Computed values

TaV3Co4Si4 [#6] by LDA → calculated energy gap 0.00 eV
C6H9FO4 [#19], at 2 GPa by LDA → calculated energy gap 3.93 eV
Zr2IrRu3 [#166], +1.5% biaxial strain in the (0001) plane, other dimensions held by LDA → calculated energy gap 0.00 eV
CmPt2 [Fd-3m] by N12 → calculated energy gap 0.00 eV
SiC (silicon carbide) [#156], -2% biaxial strain in the (11-20) plane by evGW0@r²SCAN → calculated energy gap 2.51 eV [lab value: unstrained SiC (phase not stated): band gap 2.3 eV (298 K, one of two polymorphs)]
In3Al3Sb2As4 [#156] by optB88-vdW → calculated energy gap 0.00 eV
AgAlO2 [P63/mmc], +4.5% shear strain between [0001] and [11-20] by PBEsol+D3(BJ) → calculated energy gap 1.52 eV [lab value: unstrained AgAlO2 (Pna21): band gap 2.83 eV]
PtSCl2 [#2], +2.4% biaxial strain in the (100) plane, other dimensions held by HSE06 → calculated energy gap 2.85 eV
CuGaOSe [#156] by HSE03 → calculated energy gap 0.70 eV
Pt4S [#114], at 5 GPa by HSE06 → calculated energy gap 0.00 eV
Au2InPd7Sn2 [#8] by LDA → calculated energy gap 0.00 eV
Hg7Se6Te [#160] by LDA → calculated energy gap 0.00 eV